Calculations on KNiP3O9 (space group R3, no. 146) with GGA-PBE yield a lattice constant a of 10.20 Å, a lattice constant c of 7.085 Å, a density of 2.611 g/cm³, a mean distance to the nearest neighbour of 1.659 Å, a shortest distance from P to its first shell of neighbours of 1.501 Å and a longest distance from P to its first shell of neighbours of 1.636 Å. In the lab, it shows a = 10.076, c = 6.962 Å (diffraction). With r²SCAN, we obtain for SnSi2O6 (space group C2, no. 5) (3 GPa) a lattice constant a of 8.950 Å, a lattice constant b of 4.690 Å, a lattice constant c of 5.572 Å, a density of 3.846 g/cm³, a mean distance to the nearest neighbour of 1.649 Å and a shortest distance from Si to its first shell of neighbours of 1.607 Å. Calculations on PtNiCu2 (space group C2/m, no. 12) ((010)-plane biaxial strain: +1.5%) with GGA-PBE yield a lattice constant a of 8.801 Å, a lattice constant b of 2.645 Å, a lattice constant c of 4.532 Å, a density of 12.23 g/cm³, a mean distance to the nearest neighbour of 2.585 Å and a shortest distance from Ni to its first shell of neighbours of 2.589 Å. Calculations on GdCo3Ge2 (space group P-62m, no. 189) with PBE+U yield a lattice constant a of 8.795 Å and a lattice constant c of 4.040 Å. Calculations on WGeSi (space group Amm2, no. 38) (+2% [010] uniaxial strain) with r²SCAN yield a lattice constant a of 9.235 Å, a lattice constant b of 4.717 Å, a lattice constant c of 7.959 Å, a density of 10.90 g/cm³, a mean distance to the nearest neighbour of 2.609 Å and a shortest distance from Ge to its first shell of neighbours of 2.592 Å. Calculations on Mn3SnN (space group R-3m) (at 4 GPa) with GGA-PBE yield a lattice constant a of 5.494 Å, a lattice constant c of 6.988 Å, a density of 8.113 g/cm³, a mean distance to the nearest neighbour of 2.124 Å, a shortest distance from N to its first shell of neighbours of 1.968 Å and a longest distance from N to its first shell of neighbours of 1.968 Å. With GGA-PBE, we obtain for CaMgMn (space group Pnma, no. 62) a lattice constant a of 7.442 Å, a lattice constant b of 4.637 Å and a lattice constant c of 8.814 Å. Calculations on a sheet of In4TeSe2S with r²SCAN yield a lattice constant a of 4.078 Å, a lattice constant b of 7.036 Å, a mean distance to the nearest neighbour of 2.635 Å and a height between the outermost atoms of 5.553 Å. With GGA-PBE, we obtain for Y3Co6Sb5 (space group Pmmn, no. 59) a lattice constant a of 4.231 Å, a lattice constant b of 12.55 Å and a lattice constant c of 9.820 Å. With GGA-PBE, we obtain for MoRe (space group Cmm2, no. 35) (9 GPa) a lattice constant a of 3.107 Å, a lattice constant b of 4.386 Å, a lattice constant c of 13.20 Å, a density of 15.63 g/cm³, a mean distance to the nearest neighbour of 2.685 Å and a shortest distance from Mo to its first shell of neighbours of 2.687 Å. Calculations on ScTaS2 (space group P-3m1, no. 164) ((11-20)-plane biaxial strain: +3%) with GGA-PBE yield a lattice constant a of 3.368 Å, a lattice constant c of 7.065 Å, a density of 7.136 g/cm³, a mean distance to the nearest neighbour of 2.587 Å, a shortest distance from Ta to its first shell of neighbours of 2.569 Å and a longest distance from Ta to its first shell of neighbours of 2.581 Å. With GGA-PBEsol, we obtain for TaCrMo2N4 (space group P-6m2, no. 187) a lattice constant a of 2.821 Å, a lattice constant c of 11.10 Å, a density of 10.43 g/cm³, a mean distance to the nearest neighbour of 2.122 Å, a shortest distance from Ta to its first shell of neighbours of 2.167 Å and a longest distance from Ta to its first shell of neighbours of 2.167 Å. With GGA-PBEsol, we obtain for Ni4Bi3Sb (space group P-6m2, no. 187) (-3% [1-100] uniaxial strain) a lattice constant a of 3.969 Å, a lattice constant c of 10.48 Å, a density of 11.21 g/cm³, a mean distance to the nearest neighbour of 2.602 Å, a shortest distance from Sb to its first shell of neighbours of 2.606 Å and a longest distance from Sb to its first shell of neighbours of 2.635 Å. Calculations on RbGeI3 (space group Pm-3m, no. 221) (0.5 GPa) with GGA-PBE yield a lattice constant a of 5.933 Å, a density of 4.285 g/cm³, a mean distance to the nearest neighbour of 3.212 Å, a shortest distance from Ge to its first shell of neighbours of 2.966 Å, a longest distance from Ge to its first shell of neighbours of 2.966 Å and a change in volume of -2.549 %. As measured, RbGeI3 (Pm-3m) at ambient pressure has a = 5.994 Å (diffraction). With r²SCAN, we obtain for MgCd2S3 (space group P63mc, no. 186) (6 GPa) a lattice constant a of 4.002 Å, a lattice constant c of 19.51 Å, a density of 4.238 g/cm³, a mean distance to the nearest neighbour of 2.429 Å, a shortest distance from S to its first shell of neighbours of 2.380 Å and a longest distance from S to its first shell of neighbours of 2.483 Å. With PBE+D3(BJ), we obtain for Mo4SeS7 (space group Cm) (+1.5% biaxial strain in the (001) plane) a lattice constant a of 25.32 Å, a lattice constant b of 3.211 Å, a lattice constant c of 5.456 Å, a density of 5.282 g/cm³, a mean distance to the nearest neighbour of 2.406 Å and a shortest distance from Se to its first shell of neighbours of 2.521 Å. With GGA-PBE, we obtain for BaSrHf2O6 (space group P4/mmm) a lattice constant a of 4.180 Å, a lattice constant c of 8.360 Å, a density of 7.707 g/cm³ and a mean distance to the nearest neighbour of 2.254 Å. Calculations on Sc2AlN3 (space group C2/c) with GGA-PBEsol yield a lattice constant a of 5.304 Å, a lattice constant b of 9.269 Å, a lattice constant c of 5.313 Å, a density of 4.271 g/cm³, a mean distance to the nearest neighbour of 2.126 Å and a β of the conventional cell of 108.9 °. Calculations on Hf4ZrC4O (space group R3m, no. 160) with GGA-PBE yield a lattice constant a of 3.292 Å, a lattice constant c of 40.15 Å, a density of 11.49 g/cm³, a mean distance to the nearest neighbour of 2.283 Å, a shortest distance from Hf to its first shell of neighbours of 2.230 Å and a longest distance from Hf to its first shell of neighbours of 2.386 Å. With GGA-PBE, we obtain for Ta2NbMo2C5 (space group I4/mmm, no. 139) a lattice constant a of 3.133 Å, a lattice constant c of 22.27 Å, a density of 10.74 g/cm³, a mean distance to the nearest neighbour of 2.204 Å, a shortest distance from Mo to its first shell of neighbours of 2.215 Å and a longest distance from Mo to its first shell of neighbours of 2.242 Å. Calculations on Cs2NaAuCl6 (space group I4/mmm) with GGA-PBE yield a lattice constant a of 7.383 Å, a lattice constant c of 12.00 Å, a density of 3.546 g/cm³, a mean distance to the nearest neighbour of 2.685 Å, a shortest distance from Cs to its first shell of neighbours of 3.711 Å and a longest distance from Cs to its first shell of neighbours of 3.988 Å. Calculations on Eu2Ir4AlSi4 (space group Cmcm, no. 63) with PBE+U yield a lattice constant a of 10.91 Å, a lattice constant b of 6.762 Å and a lattice constant c of 11.22 Å. With LDA, we obtain for Hf2ZrTiO8 (space group Pmm2, no. 25) a lattice constant a of 3.495 Å, a lattice constant b of 3.496 Å, a lattice constant c of 10.14 Å, a density of 8.366 g/cm³ and a mean distance to the nearest neighbour of 2.015 Å. Calculations on Tl9Sb2AsS9 (space group P3m1, no. 156) ((11-20)-plane biaxial strain: +1%) with GGA-PBE yield a lattice constant a of 9.888 Å, a lattice constant c of 7.626 Å, a density of 6.346 g/cm³, a mean distance to the nearest neighbour of 2.680 Å, a shortest distance from As to its first shell of neighbours of 2.288 Å and a longest distance from As to its first shell of neighbours of 2.291 Å. Calculations on TaNbO5 (space group Pm, no. 6) (-1.5% [100] uniaxial strain) with GGA-PBE yield a lattice constant a of 3.808 Å, a lattice constant b of 3.885 Å, a lattice constant c of 6.886 Å, a density of 5.987 g/cm³, a mean distance to the nearest neighbour of 1.933 Å and a shortest distance from O to its first shell of neighbours of 1.878 Å. With GGA-PBE, we obtain for ZrTiFeCo3 (space group P-3m1, no. 164) a lattice constant a of 4.865 Å and a lattice constant c of 7.720 Å. Calculations on Au4Ag5Sn3 (space group P3m1) (+1.2% biaxial strain in the (0001) plane) with GGA-PBEsol yield a lattice constant a of 4.770 Å, a lattice constant c of 11.44 Å, a density of 12.40 g/cm³, a mean distance to the nearest neighbour of 2.839 Å, a shortest distance from Au to its first shell of neighbours of 2.791 Å and a longest distance from Au to its first shell of neighbours of 3.427 Å. Calculations on a two-dimensional (2D) nanosheet of CrSBr with LDA yield a lattice constant a of 3.442 Å, a lattice constant b of 4.605 Å, a mean distance to the nearest neighbour of 2.375 Å and a height between the outermost atoms of 5.539 Å. With GGA-PBEsol, we obtain for D0a TaNi3 (-2.4% [001] uniaxial strain) a lattice constant a of 4.225 Å, a lattice constant b of 5.087 Å, a lattice constant c of 4.385 Å, a density of 12.58 g/cm³, a mean distance to the nearest neighbour of 2.471 Å and a shortest distance from Ni to its first shell of neighbours of 2.458 Å. In experiments on TaNi3 (Pmmn), a = 4.24, b = 5.1, c = 4.52 Å (diffraction, on the paper's own axes). With PBE+D3(BJ), we obtain for trigonal Te (space group P3121) (+2.4% biaxial strain in the (0001) plane) a lattice constant a of 4.413 Å, a lattice constant c of 5.865 Å, a density of 6.425 g/cm³, a mean distance to the nearest neighbour of 2.906 Å, a shortest distance from Te to its first shell of neighbours of 2.906 Å and a longest distance from Te to its first shell of neighbours of 2.906 Å. As measured, unstrained Te (A8, P3121) has a = 4.45, c = 5.88 Å. As measured, unstrained Te (hexagonal-rhombohedral, P3121) has a density of 6.25 g/cm³. Calculations on TaW3Mo2N6 (space group P3m1) (-1.6% biaxial strain in the (0001) plane) with r²SCAN yield a lattice constant a of 2.833 Å, a lattice constant c of 17.44 Å, a density of 13.82 g/cm³, a mean distance to the nearest neighbour of 2.171 Å, a shortest distance from Mo to its first shell of neighbours of 2.194 Å and a longest distance from Mo to its first shell of neighbours of 2.233 Å. With r²SCAN, we obtain for PdAu2In3 (space group R3m, no. 160) (4 GPa) a lattice constant a of 4.484 Å, a lattice constant c of 21.97 Å, a density of 11.00 g/cm³, a mean distance to the nearest neighbour of 2.698 Å, a shortest distance from In to its first shell of neighbours of 2.664 Å and a longest distance from In to its first shell of neighbours of 3.326 Å.